Calculations on CaAu2Al (P63/mmc, No. 194) with HLE17 yield a calculated bandgap energy of 0.00 eV.
With r2SCAN meta-GGA, we obtain for GaAl4N2As3 (I-4m2, No. 119) a compression modulus of 106 GPa.
Calculations on Nb4Ru4CN3 (P-1, No. 2) with PET-MAD-S 1.6 (machine-learned potential) yield an isotropic aggregate V_S of 3.448 km s⁻¹ and a θ_D from the mean sound velocity of 501.0 K.
Calculations on Au4In (Imma, No. 74) with HSE03 yield a density of states within about 0.2 eV of the Fermi energy of 0.267 states/eV per atom.
Calculations on Pd4Ag5 (C2/m) (+0.75% biaxial strain in the (001) plane) with EAM (force field) yield a volume of 15.9 Å³ per atom.
Calculations on Ca3SiO5 (tricalcium silicate) (I4/mcm, No. 140) with HSE06 hybrid DFT yield a mass density of 3.427 g/cm3, a mean nearest-neighbor separation of 1.967 Å, a lattice parameter a of 6.493 Å, a c of 10.50 Å and a mean first-shell distance ⟨R⟩ for the Ca site of 2.573 Å. In the lab, Ca3SiO5 (hatrurite, R3m) shows a density of 3.02 g/cm³ (X-ray density).
Calculations on LaNbVSi2C (P4/mmm) with r2SCAN meta-GGA yield a density of states within about 0.4 eV of the Fermi energy of 0.536 states/eV per atom.
Calculations on Al2SnSe (I-42d, No. 122) (at a pressure of 4 GPa) with HSE06 hybrid DFT yield a lattice parameter a of 5.834 Å, a c of 11.81 Å, a mass density of 4.157 g/cm3, a mean nearest-neighbor separation of 2.517 Å and an avg. NN distance at the Sn site (4 neighbors) of 2.577 Å.
With CHGNet 0.3.0 (machine-learned potential), we obtain for U2TlSe6 (Immm) (+1.2% biaxial strain in the (001) plane) (remark: doubtful: it relaxed to a cell whose proportions differ from the given one's by over 8%) a total energy per atom referenced to zero strain of 0.363 meV atom⁻¹ and an average in-plane stress (tensile positive) of 0.310 GPa.
Calculations on ScZr5 (Cm, No. 8) (at a pressure of 1 GPa) with DFT (PBEsol) yield a calculated bandgap energy of 0.00 eV.
Calculations on β-beryllium oxide with DFT (PBEsol) yield a volume of 7.2 Å³ per atom. As measured, it has a volume of 6.97 Å³/atom (diffraction).
Calculations on Ni4In3Sn2Sb (P3m1, No. 156) with r2SCAN meta-GGA yield a volume of 18.6 Å³ per atom.
Calculations on Fe7Co (Fm-3m, No. 225) with PBEsol+SOC yield a density of states within about 0.2 eV of the Fermi energy of 1.234 states/eV per atom, a largest on-site spin moment of 2.584 μB and a largest orbital moment magnitude on any atom of 0.114 μB.
With HSE06 hybrid DFT, we obtain for MgGaAlSe2TeS (P1) (P1 order with 67% unlike pairs) a formation energy per atom of -0.96 eV per atom.
Calculations on La2OsCuSi4 (Amm2, No. 38) with SevenNet-0 (machine-learned potential) (remark: without LO-TO splitting) yield a maximum zone-center phonon frequency (no LO-TO splitting) of 309 cm^-1.
With DFT (PBEsol), we obtain for Nb8Ni3Ru (C2/m, No. 12) (remark: without LO-TO splitting) a maximum zone-center phonon frequency (no LO-TO splitting) of 261 cm^-1.
With r2SCAN meta-GGA, we obtain for Nb4W2RhCu (R-3m, No. 166) a compression modulus of 220 GPa.
Calculations on CdSe2 (Fm-3m) with DFT (PBEsol) yield a volume of 23.7 Å³ per atom.
With HSE06 hybrid DFT, we obtain for Ga4As3N (Pm-3m, No. 221) (remark: doubtful) a density of states within about 0.2 eV of the Fermi energy of 0.377 states/eV per atom.
Calculations on Ru2AgCu5 (P3m1, No. 156) (uniaxially strained by +3% along [0001], zero transverse strain) with r2SCAN meta-GGA yield a spectral reflectance at 589 nm of 67.91 %, a n(589 nm) of 2.445, an optical constant k at λ = 589 nm of 4.313, a n(193 nm) of 0.948 and an optical constant k at λ = 193 nm of 1.819.
Calculations on Pb5Bi2OSe (P4/mmm) with MACE-MPA-0 (machine-learned potential) yield a compression modulus of 45 GPa.
With r2SCAN+D3(BJ), we obtain for Ga5Al3Se7S (P3m1, No. 156) (at a pressure of 1.5 GPa) an electron band mass of 0.60 m₀.
With PET-MAD-S 1.6 (machine-learned potential), we obtain for SnGe3S4 (Pmmm, No. 47) a volume of 21.2 Å³ per atom.
With HSE06 hybrid DFT, we obtain for VCu2 (Immm, No. 71) a calculated bandgap energy of 0.00 eV.
With SevenNet-l3i5 (machine-learned potential), we obtain for GdCoC2 (Cc, No. 9) (remark: without LO-TO splitting) a maximum zone-center phonon frequency (no LO-TO splitting) of 1305 cm^-1.
With PET-OMAD-S (machine-learned potential), we obtain for Zr3Te (I-4, No. 82) a shear modulus (VRH average) of 50.07 GPa, a Young's modulus (Voigt–Reuss–Hill average) of 130.4 GPa, a C11 of 173.3 GPa, a C12 of 89.64 GPa, a C13 of 68.77 GPa and a C33 of 188.1 GPa.
Calculations on YScZr6Cu4 (I4mm, No. 107) with HSE06 hybrid DFT yield a density of states within about 0.4 eV of the Fermi energy of 0.683 states/eV per atom.
Calculations on Pd8SeS (P-4, No. 81) with SevenNet-l3i5 (machine-learned potential) yield a volume of 15.8 Å³ per atom.
Calculations on C2N2S (Pbca, No. 61) with GW (G0W0 from PBE) yield a calculated direct band gap of 6.690 eV.
With r2SCAN meta-GGA, we obtain for Cu2CdSnTe4 (Aem2, No. 39) a volume of 30.4 Å³ per atom.
Calculations on a two-dimensional crystal of Sn2SeTe (under an in-plane biaxial strain of +2%) with GW (G0W0 from r2SCAN) yield a calculated direct band gap of 1.927 eV.
With r2SCAN meta-GGA, we obtain for Ba3SrNb2O9 (P-3m1, No. 164) (+1.2% [11-20] uniaxial strain) a lattice parameter a of 5.967 Å, a c of 7.608 Å, a mass density of 5.830 g/cm3, a mean nearest-neighbor separation of 2.172 Å, a smallest first-neighbour distance of niobium of 1.891 Å and a first-shell Nb bond distance (max.) of 1.897 Å.